DFT results

NbWSi4 (C2/m) / r²SCAN / DOS near EF (about ±0.2 eV) 0.244 states/eV per atom
dhcp Co(0001) (P6_3/mmc), 14.1 Å film / GGA-PBE / average nearest-neighbor distance 2.452 angstrom / distance between the top and bottom atomic planes of the slab 12.06 angstrom / shortest interatomic distance 2.431 angstrom
rutile VO2(001) (P4_2/mnm), 7.0 Å film / GGA-PBEsol / surface energy σ 1.45 J/m²
Mg2Hg6SeSTe6 (R3m) / GGA-PBEsol / mean atomic volume 32.1 Å3/atom
Cd2Cl3Br (P3m1), substitutional sulfur impurity at the bromine site, 1 in 4 / r2SCAN+D3(BJ) / total magnetization of the cell 1 μB / maximum spin magnetic moment on a single atom 0.549 μB
YPdAl (P31m) / r²SCAN / DOS near EF (about ±0.4 eV) 0.627 states/eV per atom
WMoSe4 (Pmma), 2D sheet, 1 layer / r2SCAN+rVV10 / computed smallest valence-to-conduction band gap at the same k-point 1.654 eV; vs lab value: bulk WMoSe4 (alloy, P63/mmc): smallest direct gap 1.56 eV (optical absorption at room temperature)
In2AlAs3(100) (I-4m2), 4.3 Å film / GGA-PBE / ionization energy 5.18 eV
Pb2SSe(110) (P4mm), 18.4 Å film / GGA-PBEsol / surface energy σ 0.26 J/m²
B1 MgO, substitutional bismuth impurity at the magnesium site, 1 in 16 / mBJ (remark: doubtful) / total magnetization of the cell 1 μB
LiMg7 (P-6m2), Cu substituting for Mg (site 3 of 3), under +0.5% of biaxial strain in the (0001) plane, 1 in 21 / r²SCAN / substitutional energy 0.39 eV
ZrTi2N3(010) (Immm), 8.8 Å film / r²SCAN / WF 2.45 eV
In2SeS (Pmn21), (100) surface, 6.1 Å film / GGA-PBE / ionization energy 5.30 eV
MgSn2O3 (P2_1/m), substitutional gallium impurity at the magnesium site, 1 in 4 / GGA-PBE / computed width of the largest electronic gap close to EF 0.232 eV / computed E_gap (HOMO-LUMO) 0.000 eV
GaAlN2 (P3m1) / GGA-PBEsol / mean atomic volume 10.9 Å3/atom
BiSbS3 (P2_1/m), 2D sheet, 1 layer / LDA / electron affinity χ 5.46 eV